Computed values

- cubic PbVO₃ (Pm3̄m, no. 221), alternating spin-up and spin-down (111) planes: DFT (PBE) density of states within about 0.4 eV of the Fermi level 0.389 states/eV per atom, largest spin moment on one atom 0.000 μB
- strontium iron oxide (SrFeO₂) (P4/mmm, no. 123), alternating spin-up and spin-down (110) planes: WC volume 13.3 Å³/atom [expt.: SrFeO2 (P4/mmm): volume = 13.84 Å³/atom (diffraction)]
- intermetallic PdAu (Fd3̄m, no. 227): DFT (PBE) (remark: doubtful: it includes the strain energy of another functional's geometry) formation energy -0.07 eV/atom
- Al₂NP (P3m1, no. 156), (101̄0)-plane biaxial strain: -0.75%: optB86b-vdW volume 15.0 Å³/atom
- LiMoSO (R3m): DFT (PBEsol) formation energy -1.36 eV/atom
- aluminum bismuth iron oxide (AlBiFe₂O₆) (R3, no. 146): MACE-MPA-0 (machine-learned potential) shear modulus (Hill average) 60.48 GPa, Young's modulus (Hill average) 160.6 GPa, elastic constant C11 262.4 GPa, elastic constant C12 128.8 GPa, elastic constant C13 99.34 GPa, elastic constant C33 227.9 GPa
- WMoS₂Se₂, 2D slab: GFN1-xTB (tight binding) lowest optical phonon at the zone centre (negative if imaginary) 98.30 cm⁻¹
- cadmium tin oxide (CdSnO₂) (Pmm2, no. 25): HSE06@PBE (remark: doubtful: the step to a band edge, which was taken from another method's bands, may not hold here) computed band gap 0.85 eV
- beryllium zinc sulfide (BeZnS₂) (R3m, no. 160), (0001)-plane biaxial strain: +3%: AM05 electron effective mass 0.39 m_e
- sodium barium vanadium oxide (NaBaVO₄) (P3m1, no. 156): PBE+U lattice constant a 5.873 Å, lattice constant c 7.511 Å
- VNbCN (P3m1), -1.5% biaxial strain in the (0001) plane: DFT (PBEsol) volume 9.4 Å³/atom
- Ge₄NH₄Cl, 2D slab: HSE06@PBE computed smallest direct gap 2.096 eV
- AgNO₂ (Imm2, no. 44), ε_[100] = +2.4%, uniaxial: r²SCAN+D3(BJ) (remark: without LO-TO splitting) highest zone-center phonon 1320 cm-1
- Hf₂N₂O (C2/c, no. 15), (001)-plane biaxial strain: -3%: HSE06 hybrid DFT computed smallest direct gap 3.274 eV
- platinum palladium silicide (PtPdSi) (Amm2, no. 38), (001)-plane biaxial strain: +1.6%: DFT-LDA computed band gap 0.00 eV
- vanadium ruthenium oxide (VRuO₄) (Cmmm, no. 65), at the lattice parameters of NbRuO₄: DFT-LDA mean distance to the nearest neighbour 1.964 Å, mean distance from the V site to its 6 nearest neighbours 1.966 Å